Simulation summary

In$_{2}$Te$_{3}$ [I4$_{1}$md, tetragonal] / r2SCAN meta-GGA / enthalpy of formation -0.4 eV atom⁻¹; vs experiment: In2Te3 (F-43m): formation enthalpy = -47 kcal/mol (298 K)
VNi$_{5}$ [C2/m, monoclinic], keeping the TiNi$_{5}$ lattice / vdW-DF-cx / density of states within about 0.2 eV of the Fermi energy 1.087 states/eV per atom
LaAlSe$_{2}$ [Cm, monoclinic] / PET-OMat-S (machine-learned potential) / G$_{Hill}$ 32.57 GPa / VRH Young's modulus 80.89 GPa / frequency of the highest optical mode at Γ in the computed cell 314.5 cm^-1 / VRH Poisson's ratio 0.242 / longitudinal sound speed in the polycrystalline material 4.234 km s⁻¹ / transverse elastic wave velocity in the polycrystal 2.470 km s⁻¹
HfOS [P2$_{1}$3, cubic] / r2SCAN meta-GGA (remark: without LO-TO splitting) / highest phonon wavenumber at q = 0 (without LO–TO splitting) 597 cm^-1
CoIn [C2/m, monoclinic] / r2SCAN meta-GGA / total magnetic moment per atom 0.8 μB/atom
B20 CrGe [P213], +1.5% uniaxial strain along [111], other dimensions held / r2SCAN meta-GGA (remark: doubtful) / total energy per atom referenced to zero strain 1.980 meV/atom / σ (uniaxial, tension positive) 3.440 GPa
Mg$_{2}$Ru$_{3}$O$_{8}$ [C2/m, monoclinic] / SevenNet-l3i5 (machine-learned potential) / volume per atom 11 Å³/atom
ErFeC$_{2}$ [Amm2, orthorhombic] / HSE06 hybrid DFT / theoretical bandgap 0.0 eV
CsRb$_{2}$ReO$_{4}$ [I-4, tetragonal] / DFT-LDA / volume per atom 20 Å³/atom
ordered GeSe$_{0.5}$Te$_{0.5}$ [Cm, monoclinic] / vdW-DF2 (remark: doubtful: it includes the strain energy of another functional's geometry) / enthalpy of formation -0.1 eV atom⁻¹
CB$_{4}$Cl$_{6}$O [R3m, rhombohedral], at 0.5 GPa / HSE06+D3 / volume per atom 22 Å³/atom; vs experiment: CB4Cl6O (R3m) at ambient pressure: volume = 22.69 Å³/atom (292 K, diffraction)
C$_{18}$H$_{4}$I$_{4}$N$_{4}$S$_{4}$ [P-1, triclinic] / HSE06+D3(BJ) (remark: doubtful: it includes the strain energy of another functional's geometry) / enthalpy of formation 0.2 eV atom⁻¹
Ag$_{8}$Al [I4/mmm, tetragonal] / PET-OMAD-S (machine-learned potential) / volume per atom 16 Å³/atom
Pt$_{2}$HfGe$_{2}$ [I4/mmm, tetragonal] / DFT-LDA / density of states within about 0.2 eV of the Fermi energy 0.458 states/eV per atom
Ge$_{2}$H$_{6}$O$_{2}$S [Cmcm, orthorhombic], -2.25% uniaxial deformation along [010], cell otherwise fixed / HSE06+D3 / theoretical E$_{g}$ (direct) 4.304 eV / hole effective mass m$_{h}$* harmonically averaged over directions 1.501 m_0
LaBi [P4/mmm], at 1.5 GPa / HSE06 hybrid DFT (remark: doubtful) / average Fermi velocity 2.486 10⁵ m/s
HfSn2O6 [P-31m] / r2SCAN meta-GGA / c$_{33}$ 250.3 GPa / c$_{44}$ 143.9 GPa / VRH Poisson's ratio 0.279 / longitudinal sound speed in the polycrystalline material 6.736 km s⁻¹ / transverse elastic wave velocity in the polycrystal 3.729 km s⁻¹ / θ$_{D}$ from the mean sound velocity 539.4 K
WPt$_{5}$ [Amm2, orthorhombic] / r2SCAN meta-GGA / enthalpy of formation -0.1 eV atom⁻¹
Li$_{3}$TeS$_{3}$F [R3m, rhombohedral] / SevenNet-l3i5 (machine-learned potential) (remark: without LO-TO splitting) / highest phonon wavenumber at q = 0 (without LO–TO splitting) 418 cm^-1
HfTiFe$_{3}$Sb$_{2}$ [Cm, monoclinic], ordered R3m structure / MACE-MPA-0 (machine-learned potential) / volume per atom 16 Å³/atom
In$_{4}$NP$_{2}$Sb [P3m1, trigonal], P3m1 chemical order, 10% hetero-pairs / DFT-LDA (remark: doubtful: it includes the strain energy of another functional's geometry) / energy per atom referenced to the P3m1-ordered phase with 40% unlike pairs -9.776 meV/atom
Hf$_{2}$ZrPd$_{4}$Ge$_{2}$Si$_{2}$ [Immm, orthorhombic] / r2SCAN meta-GGA / volume per atom 16 Å³/atom
AlTiTaO$_{6}$ [P4$_{2}$nm, tetragonal] / DD-r2SCANH / theoretical E$_{g}$ (direct) 4.001 eV
Sn$_{2}$TiO$_{4}$ [P4$_{2}$/mbc, tetragonal], -1.5% strain applied along the [110] axis / HSE06 hybrid DFT / theoretical bandgap 1.9 eV; vs experiment: Sn2TiO4 (P42/mbc): optical gap = 1.5 eV (roughly, the onset of the photovoltage, at an unstated temperature, by surface photovoltage spectroscopy, on a powder)
Ga$_{6}$AlP$_{6}$Sb [R3m, rhombohedral] / r2SCAN meta-GGA / volume per atom 21 Å³/atom
MgSnAs2O8 [C2/m] / r2SCAN meta-GGA (remark: doubtful) / hole effective mass m$_{h}$* harmonically averaged over directions 1.988 m_0
delafossite ScCuO$_{2}$ [R-3m, rhombohedral], (0001)-plane biaxial strain: +3% / DFT (PBEsol) / theoretical bandgap 2.2 eV; vs experiment: unstrained ScCuO2 (3-layer polytype, R-3m): optical gap = 3.88 eV (powder, UV-vis absorption spectra)
CH$_{5}$NS$_{2}$ [Pc, monoclinic], at 4 GPa / DFT-LDA / theoretical E$_{g}$ (direct) 1.092 eV
Ga$_{2}$Te$_{2}$S$_{3}$ [C2/m, monoclinic] / r2SCAN+rVV10 / volume per atom 26 Å³/atom
TiTa$_{2}$NbS$_{8}$ [P2/m, monoclinic] / r2SCAN+D3(BJ) / volume per atom 19 Å³/atom
ordered WSe$_{1.25}$S$_{0.75}$ [Cm, monoclinic], +1.5% strain applied along the [010] axis / r2SCAN+D3(BJ) / volume per atom 20 Å³/atom
L10 NbIr / AM05+SOC / density of states within about 0.2 eV of the Fermi energy 0.850 states/eV per atom / average Fermi velocity 5.777 10⁵ m/s